Simulation summary

Crystal, Space group, Method, Formation enthalpy [eV atom⁻¹], observed
rocksaline MgWN2, -, r2SCAN meta-GGA, -1.1, -
Ga2GeS, "I-42d, tetragonal", r2SCAN+rVV10, -0.4, -
trigonal Bi2Ge2Te5, -, r2SCAN+rVV10, -0.2, "formation enthalpy -210 kJ/mol (powder, 298 K, EMF of concentration cells)"
Rb(O2)3, "C2/c, monoclinic", r2SCAN meta-GGA, -0.4, -
indium gallium sulfide InGaS3, "Cmc2_1, orthorhombic", r2SCAN+rVV10, -0.8, -
intermetallic Cs3Ag3Bi2, "R-3m, rhombohedral", r2SCAN meta-GGA, -0.3, -
Ga2AlAsSe3, "Cm, monoclinic", r2SCAN meta-GGA, -0.7, -
intermetallic Ti2Ga3Al, "I-4m2, tetragonal", r2SCAN meta-GGA, -0.5, -
delta-LiV2O5, Cmcm, r2SCAN meta-GGA, -2.6, -
intermetallic Y6Pt2Al, "Immm, orthorhombic", r2SCAN meta-GGA, -0.8, -
Ni2TiO4 (nickel orthotitanate), "Cmmm, orthorhombic", r2SCAN meta-GGA, -2.0, -
BaSnTeO6, "P312, trigonal", HSE06 hybrid DFT, -1.8, -
silver mercury indium telluride AgHg2InTe4, "I-42m, tetragonal", DFT (PBEsol), -0.2, -
bismuth vanadium oxide Bi25VO40, "C2, monoclinic", r2SCAN meta-GGA, -1.4, -
Mo2N, I41/amd, DFT (PBEsol), -0.4, "formation enthalpy -69.61 kJ/mol (powder, 298 K, combustion calorimetry)"
γ-tungsten oxide (W18O49), -, r2SCAN+U+rVV10, -2.2, formation enthalpy -13800 kJ/mol (monoclinic)
NaLaTe2O8, "I-4, tetragonal", HSE06 hybrid DFT, -1.6, -
G-phase Hf6Co16Si7, -, r2SCAN meta-GGA, -0.6, -
hafnium mercury nitride Hf2HgN, "Cmcm, orthorhombic", r2SCAN meta-GGA, -1.0, -
magnesium aluminum oxide Mg7Al22O40, "Cm, monoclinic", HSE06 hybrid DFT, -3.1, -
DyBCO (DyBCO), -, r2SCAN meta-GGA, -2.1, -
erbium copper silicide Er2Cu3Si, "Pmm2, orthorhombic", r2SCAN meta-GGA, -0.5, -
magnesium palladium silicide Mg2Pd2Si, "Immm, orthorhombic", r2SCAN meta-GGA, -0.6, -
HfTiN2, P4/mmm, r2SCAN meta-GGA, -1.9, -
Ta3AsTe3, "P6_3/m, hexagonal", r2SCAN+rVV10, -0.5, -
barium lanthanum platinum oxide BaLa2PtO5, "P4/mbm, tetragonal", r2SCAN+rVV10, -3.0, -
intermetallic Sr4IrZn3, "Pmm2, orthorhombic", r2SCAN meta-GGA, -0.3, -
ZrCoZn, Imma, r2SCAN meta-GGA, -0.2, -
calcium iron boride CaFe2B6, "Immm, orthorhombic", r2SCAN meta-GGA, -0.4, -
C6H5O4N2F, "P2_1/c, monoclinic", r2SCAN+rVV10, -0.6, -
Ti2GeO6, "P4_2/mnm, tetragonal", r2SCAN meta-GGA, -2.8, -
CuGa2AsTe2, "Cc, monoclinic", HSE06 hybrid DFT, -0.4, -